Computed values

We ran WC on Ba2AsTaO6 [Fm-3m] and found that its calculated band gap is 2.30 eV. In experiments on unstrained NbSe2 (2H, P63/mmc), the band gap is 0 eV (a metal, no gap). We ran HISS on 2H-niobium(IV) selenide (+4.5% shear strain between [1-100] and [0001]) and found that its calculated band gap is 0.00 eV. We ran HSE on Cd2MnI5Cl [Cm] (+3% uniaxial strain along [100], other dimensions held) and found that its calculated band gap is 3.06 eV. In experiments on unstrained Ti (P63/mmc), the band gap is 0 eV (a metal, no gap). When hcp titanium (+2% uniaxial strain along [0001]) is calculated with HISS, the calculated band gap is 0.00 eV. In experiments on ScVO4 (I41/amd), the optical gap is 3.49 eV (77 K, lowest band of the luminescence excitation spectrum). We ran HSE on scheelite-type scandium orthovanadate and found that its calculated band gap is 4.12 eV. We ran r²SCAN+SOC on TiHfNbC3 [Imm2] and found that its calculated band gap is 0.00 eV. We ran r²SCAN on AsPO4 [Cmcm] and found that its calculated band gap is 4.22 eV. We ran r²SCAN on HfZrSi4C6 [Cm] and found that its calculated band gap is 0.67 eV.